Simulation summary

| Compound | Symmetry | Functional | Remark | Result | expt. |
|---|---|---|---|---|---|
| Ruddlesden–Popper K$_2$NiF$_4$ | - | r2SCAN+U shifted to the HSE06 gap | - | refractive index n (λ → ∞) 1.46; electronic contribution to the dielectric constant 2.14; real part of the complex refractive index at 589 nm 1.47; double refraction at long wavelengths 0.003; 589 nm birefringence 0.004; V-number 77 | refractive index = 1.432 (powder, at 589 nm, grain immersion in white light) |
| SeS$_2$ | P1 | r2SCAN+rVV10 | - | ΔH$_f$ 0.1 eV atom⁻¹ | - |
| CaMg$_{11}$Pd | C2/m | DFT-r2SCAN | - | stiffness coefficient c$_{44}$ 35.3 GPa; stiffness coefficient c$_{55}$ 21.9 GPa; stiffness coefficient c$_{66}$ 14.9 GPa; stiffness coefficient c$_{15}$ 3.0 GPa; stiffness coefficient c$_{25}$ -4.8 GPa; stiffness coefficient c$_{35}$ -1.4 GPa | - |
| Ga$_2$PaBr$_6$ | R-3 | r2SCAN+rVV10 | - | Pa–Br nearest-neighbor distance 2.80 angstrom; Ga–Br nearest-neighbor distance 3.14 angstrom | - |
| Ag$_5$Ga | C2/m | DFT-r2SCAN | - | DOS(E$_F$) 0.27 per eV per atom | - |
| orthorhombic FeGaO$_3$ | Pna2$_1$ | r2SCAN+U | - | Ga–O nearest-neighbor distance 1.82 angstrom; Fe–O nearest-neighbor distance 1.88 angstrom | - |
| CsTlPu2Cl8 | P2/m | r2SCAN+rVV10 | - | electron density-of-states effective mass 21 m_e; CB effective density of states at room temperature 2.4e+21 cm^-3; energy of the next same-spin conduction band above the lowest conduction band 0.16 eV; hole DOS mass m$_{dh}$ 29 m_e; VB effective density of states at room temperature 3.9e+21 cm^-3; E(VB) − E(VB−1) in the spin channel of the valence-band maximum 0.08 eV | - |
| Ni$_4$AmO$_8$ | C2/m | r2SCAN+U | - | abs(m$_{spin}$) on Am (SOC) 4.63 μ_B; total spin mag. moment incl. SO coupling 8.86 μB per formula unit | - |
| Y$_3$Mg$_9$Rh$_2$ | Immm | DFT-r2SCAN | - | reflectance at a wavelength of 450 nm 56 %; reflectance at a wavelength of 550 nm 61 %; reflectance at a wavelength of 633 nm 65 %; reflectance at a wavelength of 650 nm 64 % | - |
| SrAgTe$_2$Se$_4$ | I-42m | r2SCAN+rVV10 | - | unscreened plasma energy of the conduction electrons 3.13 eV; lowest bare plasma energy over all polarisations 2.97 eV; lowest plasmon frequency 16.21 eV; Q$_{LSP}$ (−ε′/ε″) at 633 nm 0.62; percentage of solar radiation absorbed by an opaque slab 44 %; visible light transmission (VLT) through a 10 nm film 47 % | - |
| Rb$_2$NpBr$_4$Cl$_2$ | C2/m | r2SCAN+rVV10 | - | atomic volume 33 A^3/atom | - |
| PrBS$_3$ | Pna2$_1$ | r2SCAN shifted to the HSE06 gap | - | refractive index for 589 nm light polarised parallel to the a-axis 2.50; n (E ∥ b, λ = 589 nm) 2.63; index of refraction for c-polarized light (589 nm) 2.61 | - |
| Mg$_3$Pt$_2$Zn$_2$ | C2/m | DFT-r2SCAN | - | occupation n_5d per Pt atom 9.4; centre of gravity of the occupied Pt 5d states with respect to the Fermi energy -3.42 eV; occupation n_3d per Zn atom 10; centre of gravity of the occupied Zn 3d states with respect to the Fermi energy -7.56 eV | - |
| LaMgIrGe$_2$ | I-4m2 | DFT-r2SCAN | - | unscreened plasma energy of the conduction electrons 3.31 eV; lowest plasmon frequency 15.16 eV; percentage of solar radiation absorbed by an opaque slab 49 %; visible light transmission (VLT) through a 10 nm film 28 %; spectral width of the hyperbolic regime 0.00 eV; mean imaginary part of the interband dielectric function from 800 to 2500 nm 30 | - |
| Li$_2$Ta$_3$N$_5$ | C2/m | DFT-HSE06 | - | calculated band gap with SOC 0.00 eV | - |
| Ba$_3$P$_4$ | Fdd2 | r2SCAN+rVV10 | - | hole effective mass along the b axis 0.86 m_e; effective hole mass along the crystallographic c axis 0.98 m_e; hole effective mass along the a axis 1.1 m_e | - |
| Ac$_2$FePuO$_8$ | P-1 | r2SCAN+U | - | VB effective density of states at room temperature 3e+20 cm^-3; E(VB) − E(VB−1) in the spin channel of the valence-band maximum 0.08 eV; E$_{VBM}$ − E$_{VBM}$(opposite spin) 0.13 eV | - |
| Ni$_2$PtSi | I4/mcm | DFT-r2SCAN | - | DOS(E$_F$) (with SOC) 0.26 per eV per atom; cohesive energy E$_c$ including the spin-orbit interaction 5.21 eV atom⁻¹ | - |
| ScBC | P63/mmc | DFT-r2SCAN | - | G 225 GPa; elastic modulus 510 GPa; Poisson ratio (ν) 0.13; ρ$_{calc}$ 4.20 g cm⁻³; B 226 GPa; universal anisotropic index 0.43 | - |
| LaMg2InGa | I4mm | DFT-r2SCAN | metallic, and in good metals electrons carry most of the heat | K/μ 1.37; v$_l$ 4.66 km s⁻¹; shear wave velocity 2.84 km s⁻¹; mean sound velocity v$_m$ 3.13 km s⁻¹; Debye temperature 320 K; κ$_{ph}$,min 0.68 W/(m K) | - |
| Cs6SCl2 | Pnnm | r2SCAN+rVV10 | - | principal component of the electric field gradient at the sulfur site -0.91 ×10²¹ V/m²; asymmetry parameter of the electric field gradient at S 0.70; magnitude of e²qQ/h at the S site 1.53 MHz; highest nuclear quadrupole resonance frequency of sulfur 0.826 MHz; principal component of the electric field gradient at the chlorine site 0.21 ×10²¹ V/m²; asymmetry parameter of the electric field gradient at Cl 0.33 | - |
| ZrCo$_4$Au | F-43m | DFT-r2SCAN | - | abs(m$_{spin}$) on Zr (SOC) 0.43 μ_B; abs(m$_{spin}$) on Co (SOC) 1.78 μ_B; total spin mag. moment incl. SO coupling 5.92 μB per formula unit | - |
| C20H14CuN10O14S4 | P-1 | r2SCAN+rVV10 | - | stiffness coefficient c$_{11}$ 20.8 GPa; stiffness coefficient c$_{12}$ 6.8 GPa; stiffness coefficient c$_{13}$ 14.5 GPa; stiffness coefficient c$_{22}$ 30.0 GPa; stiffness coefficient c$_{23}$ 8.0 GPa; stiffness coefficient c$_{33}$ 21.0 GPa | - |
| ThAu$_2$P$_2$ | P-3m1 | r2SCAN shifted to the HSE06 gap | - | calculated E$_{onset}$ − E$_g$ 0.60 eV; threshold energy for direct absorption of 10 per micrometer 1.18 eV; direct optical absorption coefficient α at λ = 589 nm 64 per μm; ideal solar cell efficiency η (thickness L = 0.5 μm, direct absorption) 8.3 % | - |
| SrNi$_4$C$_2$ | Cmmm | DFT-r2SCAN | - | principal component of the electric field gradient at the strontium site -10.6 ×10²¹ V/m²; asymmetry parameter of the electric field gradient at Sr 0.01; magnitude of e²qQ/h at the Sr site 78.0 MHz; highest nuclear quadrupole resonance frequency of strontium 13.0 MHz; principal component of the electric field gradient at the carbon site 1.96 ×10²¹ V/m²; asymmetry parameter of the electric field gradient at C 0.02 | - |
| Ag$_3$Te$_2$Se$_4$ | C2/m | r2SCAN+rVV10 | - | reflectance at a wavelength of 450 nm 46 %; reflectance at a wavelength of 550 nm 47 %; reflectance at a wavelength of 633 nm 48 %; reflectance at a wavelength of 650 nm 48 % | - |
| Ba(NH$_3$)$_2$(BH$_4$)$_2$ | Pnc2 | r2SCAN+rVV10 | - | conduction-band effective mass 0.65 m_e | - |
| ordered Hf$_{0.5}$Zr$_{0.5}$P | P6$_3$mc | DFT-r2SCAN | - | incompressibility 147 GPa | - |
| Hg$_3$SiS$_2$F$_6$ | P-3m1 | r2SCAN+rVV10 shifted to the HSE06 gap | - | refractive index n (λ → ∞) 1.95; electronic contribution to the dielectric constant 3.82; real part of the complex refractive index at 589 nm 2.01; double refraction at long wavelengths 0.161; 589 nm birefringence 0.179; V-number 25 | - |
| Ca2CuZn3Ge4 | P-4m2 | DFT-r2SCAN | - | average net Bader charge per Ca atom 1.42 e; average net Bader charge per Cu atom -0.14 e; average net Bader charge per Zn atom 0.01 e; average net Bader charge per Ge atom -0.68 e | - |
| LiSnAsF$_6$ | P3 | r2SCAN+rVV10 | - | occupation n_5s per Sn atom 1.7; occupied Sn 5s band center relative to the valence band maximum -2.46 eV; occupation n_5p per Sn atom 0.8; occupied Sn 5p band center relative to the valence band maximum -2.92 eV; occupation n_4s per As atom 1.6; occupied As 4s band center relative to the valence band maximum -7.66 eV | - |
| Cs$_2$RbCa$_2$F$_7$ | I4/mmm | DFT-r2SCAN | - | average net Bader charge per Cs atom 0.90 e; average net Bader charge per Rb atom 0.91 e; average net Bader charge per Ca atom 1.66 e; average net Bader charge per F atom -0.86 e | - |